| Compound | Symmetry | Case | Functional | Remark | Result | expt. |
|---|---|---|---|---|---|---|
| InS | P63/mmc | - | rev-vdW-DF2 | - | calculated lowest direct bandgap 0.672 eV | InS (Pnnm): smallest direct gap 2.45 eV (single crystal, 290 K, electroreflectance) |
| NaCuSe(100) | P4/nmm | 4.0 Å slab | revPBE | doubtful: the gap is so narrow that the bands may be crossed or inverted | calculated band gap 0.0 eV | - |
| Ta$_2$WNb$_3$C$_3$N$_3$ | P31m | neutral Ta vacancy (V$_{\mathrm{Ta}}$), 36-atom host supercell, chemical potentials taken from the elemental phases | PET-OMat-S (machine-learned potential) | - | formation energy E$_f$ 2.9 eV | - |
| scheelite SrWO4 | I41/a | neutral W vacancy, 24-atom cell | PBEsol | doubtful | maximum spin magnetic moment on a single atom 0.912 Bohr magnetons | - |
| CoNiGeSi | P2$_1$ | - | r2SCAN | - | near-Fermi-level density of states (DOS, window half-width ≈ 0.2 eV) 0.441 states/eV per atom | - |
| MgCdGe2O6 | R3 | - | SevenNet-0+D3(BJ) (machine-learned potential) | - | C$_{44}$ 50.43 GPa; maximum phonon frequency at Γ (simulation cell) 676.5 cm^-1; ν$_H$ 0.318; polycrystalline longitudinal sound velocity 6.541 km/s; transverse acoustic velocity v$_T$ in polycrystalline form 3.382 km/s; θ$_D$ from the mean sound velocity 512.1 K | - |
| D03 Fe$_3$Al | - | neutral Fe-on-Al antisite (Fe$_{\mathrm{Al}}$), supercell size: 32 atoms, chemical potential limit: Fe-rich | PBEsol | - | formation energy E$_f$ 0.1 eV | - |
| Ge$_2$SiN$_4$ | Pm | neutral Ge vacancy (V$_{\mathrm{Ge}}$) (site 1 of 4), 42-atom supercell | HSE06+D3(BJ) | - | calculated maximum bandgap in the neighbourhood of the Fermi energy 1.673 eV; calculated ε(lowest unoccupied) − ε(highest occupied) 1.531 eV; net magnetic moment of the simulation cell (spin only) 4 Bohr magnetons; maximum spin magnetic moment on a single atom 0.620 Bohr magnetons | - |
| HfGe$_2$Si$_3$N$_8$ | Pm | - | PET-MAD-S 1.6 (machine-learned potential) | - | volume 12 Å³/atom | - |
| Sc2BiO4Cl | P4/mmm | - | PBEsol | - | bulk modulus K 106 GPa | - |
| SnGeS2Se2 | C2/m | sheet, 2 layers | PET-MAD-S 1.6+D3(BJ) (machine-learned potential) | - | energy of cleavage 0.3 J m⁻² | - |
| Zn$_5$SSe$_2$Te$_2$(11$\bar{2}$0) | R3m | 4.1 Å slab | AM05 | - | EA 2.5 eV | - |
| CoGa$_2$O$_4$ | Fd$\bar{3}$m | neutral Ga vacancy (V$_{\mathrm{Ga}}$), 28-atom host supercell, chemical potentials taken from the elemental phases | PBEsol | doubtful: it includes the strain energy of another functional's geometry | formation energy E$_f$ 4.9 eV | - |
| Si$_2$CGe | R3m | - | GFN1-xTB (tight binding) | doubtful: it relaxed to a cell whose proportions differ from the given one's by over 8% | near-Fermi-level density of states (DOS, window half-width ≈ 0.4 eV) 0.126 states/eV per atom | - |
| ZnSiN$_2$(11$\bar{2}$0) | P3m1 | 9.1 Å slab | r2SCAN | - | valence band maximum below the vacuum level 5.2 eV | - |
| CoCuSi4 | R-3m | under +4.5% of biaxial strain in the (0001) plane ({111} on the underlying cubic axes) | PBEsol | - | a 4.026 Å; length of lattice vector c 18.17 Å | - |
| ordered Sn$_{0.2}$Si$_{0.8}$C | P3m1 | neutral Sn vacancy (V$_{\mathrm{Sn}}$), 40-atom host supercell, chemical potentials taken from the elemental phases | r2SCAN+rVV10 | doubtful: it includes the strain energy of another functional's geometry | formation energy E$_f$ 4.1 eV | - |
| Ge$_8$S$_2$Se$_3$Te$_3$ | Pm | neutral Se vacancy (V$_{\mathrm{Se}}$) (site 2 of 3), 32-atom supercell | LDA | - | calculated maximum bandgap in the neighbourhood of the Fermi energy 0.234 eV; calculated ε(lowest unoccupied) − ε(highest occupied) 0.234 eV | - |
| HfSiO$_4$ | I$\bar{4}$m2 | - | r2SCAN | - | effective mass of electrons 1.48 m_e | - |
| Nb$_2$CN | C2/m | - | PBE | - | near-Fermi-level density of states (DOS, window half-width ≈ 0.2 eV) 0.365 states/eV per atom | - |
| HfTiSiGe | Pm | - | PET-MAD-S 1.6 (machine-learned potential) | - | bulk modulus K 130 GPa | - |
| Na$_9$Sb$_2$P | Immm | - | PBEsol | - | ρ 2.753 g/cm^3; mean distance to the closest neighbouring atom 3.028 Å; a 5.147 Å; unit cell dimension b 7.266 Å; length of lattice vector c 15.53 Å; average bond length from P to its 8 closest atoms 2.970 Å | - |
| MgAl$_2$(0001) | P$\bar{3}$m1 | 7.2 Å slab | PBEsol | - | surface energy σ 1.1 J m⁻² | - |
| geikielite (MgTiO$_3$) | R$\bar{3}$ | (11$\bar{2}$0) facet, 7.6 Å slab | MACE-MPA-0 (machine-learned potential) | - | surface energy σ 1.2 J m⁻² | - |
| SnGeSeTe | Pm | neutral Se vacancy (V$_{\mathrm{Se}}$) (next to 3 Ge), 32-atom host supercell, chemical potentials taken from the elemental phases | rVV10 | - | formation energy E$_f$ 2.1 eV | - |
| BaSrHfTiO$_6$ | Pmmm | - | MACE-MPA-0 (machine-learned potential) | - | volume 14 Å³/atom | - |
| corundum-type In$_2$O$_3$ | R$\bar{3}$c | - | PBEsol | - | a 5.517 Å; length of lattice vector c 14.54 Å; ρ 7.219 g/cm^3; mean distance to the closest neighbouring atom 2.132 Å; smallest interatomic separation 2.132 Å | a = 5.478, c = 14.51 Å (rhombohedral), density 7.31 g/cm³ (corundum type, calculated from cell) |
| Ge$_3$C(11$\bar{2}$0) | P3m1 | 5.4 Å slab | PBEsol | - | electron work function 4.7 eV | - |
| 2H-AlP(10$\bar{1}$0) | - | 13.4 Å slab | LDA | - | surface energy σ 1.0 J m⁻² | - |
| TaNb$_3$AsP$_3$(010) | Cm | 8.4 Å slab | r2SCAN | - | electron work function 4.7 eV | - |
| Li$_3$Sb(110) | Fm$\bar{3}$m | 9.3 Å slab | PBEsol | - | valence band maximum below the vacuum level 3.8 eV | Li3Sb (α, Na3As type, P63/mmc): ionisation energy 3.9 eV (photoemissive threshold) |
| Hf$_3$ZrCN$_3$(11$\bar{2}$0) | R3m | 8.1 Å slab | PBE | - | mean distance to the closest neighbouring atom 2.186 Å; film thickness measured between the outermost atomic centers 6.500 Å; smallest interatomic separation 2.111 Å | - |